Computed values

At the TM level, a (100) slab of BaNiSi [P4/nmm] (6.0 Å film) shows a calculated energy gap of 0.00 eV.
At the HSE06 level, Lu2Sc2InN5 [C2] shows a calculated energy gap of 1.85 eV.
At the evGW@r²SCAN level, La2SeS3 [Imm2] shows a calculated energy gap of 3.42 eV.
At the LDA level, a (010) slab of CuGe3As4 [Pmn21] (13.3 Å film) shows a calculated energy gap of 0.00 eV.
At the HSE06 level, a (100) slab of SrMgSi [Pnma] (15.5 Å film) shows a calculated energy gap of 0.29 eV.
According to HSEsol, Ti3AlO [Cmcm] has a calculated energy gap of 0.00 eV.
According to PBEsol, Mg4ZnSTe3Se [P1] has a calculated energy gap of 2.01 eV.
At the HSE12 level, a (010) slab of InAl3Sb4 [Cm] (8.9 Å film) shows a calculated energy gap of 1.52 eV.
According to r²SCAN+D3(BJ), Y2Sc4Sn3O2 [I4/mmm] has a calculated energy gap of 0.00 eV.
When bulk RuO2 (P42/mnm) is measured, the band gap is 0 eV (a metal, no gap). According to PBEsol, the (100) surface of RuO2 [C2/m] (6.9 Å film) has a calculated energy gap of 0.00 eV.
According to GW (G0W0 from r²SCAN), BeZnTeS [Cm] has a calculated energy gap of 2.66 eV.
According to r2SCAN, Ni5PdAgBi [Amm2] has a calculated energy gap of 0.00 eV.
According to HSE06, a (001) film of Sr2Sn (about 10 Å thick) has a calculated energy gap of 0.45 eV.
According to HSE06, CsNaZnS2 [C2/c] has a calculated energy gap of 3.54 eV.
At the HSE06 level, a (110) slab of Pt3Cu2 [P4/m] (17.2 Å film) shows a calculated energy gap of 0.00 eV.
According to HSE06, SrCuInS3 [P21/m] has a calculated energy gap of 1.71 eV.
At the HSE06 level, W4Mn3Cr5Ge2Si2 [Fmm2] shows a calculated energy gap of 0.00 eV.
According to HSE06, the (001) surface of IrCo [I41/amd] (5.6 Å film) has a calculated energy gap of 0.00 eV.
According to SCAN, Ag2Au2AsF [Fdd2] has a calculated energy gap of 0.00 eV.
According to HISS, Pt4In [Imma] has a calculated energy gap of 0.00 eV.
At the r²SCAN+SOC level, a (100) slab of Ti3Pd7 [C2/m] (6.9 Å film) shows a calculated energy gap of 0.00 eV.
At the HSE06 level, a (11-20) film of LiCeCu2P2 (about 8 Å thick, with Y for the outermost Ce) (remark: doubtful) shows a calculated energy gap of 0.46 eV.
According to sX-LDA, a (100) slab of Na4InBr5 [I4/m] (4.8 Å film) has a calculated energy gap of 2.45 eV.
At the PBEsol level, the (100) surface of CsKS [P4/nmm] (12.6 Å film) shows a calculated energy gap of 1.77 eV.
According to HSE06, CaLaPt4In2 [P-6m2] has a calculated energy gap of 0.00 eV.
When bulk CdZnSe2 (alloy, F-43m) is measured, the band gap is 2.1 eV (experimental value quoted from Adachi's 2009 compilation). At the r2SCAN level, a (11-20) slab of CdZnSe2 [R3m] (6.2 Å film) shows a calculated energy gap of 2.07 eV.
According to r2SCAN, Hf4RuZn3 [P4/mmm] has a calculated energy gap of 0.00 eV.
According to r²SCAN+D3(BJ)-ATM, Li6Ac2AsP3 [Cm] has a calculated energy gap of 0.99 eV.
According to TM, a (110) thin film of NbRuRhAl (about 8 Å thick, with Cu for the outermost Al) has a calculated energy gap of 0.00 eV.
At the HISS level, a (11-20) slab of trigonal Li2ZrF6 (10.0 Å film) shows a calculated energy gap of 9.20 eV.
At the HSEsol level, Pd5SnSe2 [I4/mmm] shows a calculated energy gap of 0.00 eV.
At the r2SCAN level, a (10-10) slab of Ta2NbP3 [R32] (6.6 Å film) shows a calculated energy gap of 0.00 eV.